DFT results

formula  symmetry  case  method  mean atomic volume [Å³ per atom]  measured
orthorhombic Sr2Ta2O7  No. 36  +3% biaxial strain in the (001) plane  PBEsol  14.5  unstrained Sr2Ta2O7 (Cmc21): volume 13.84 Å³/atom (diffraction)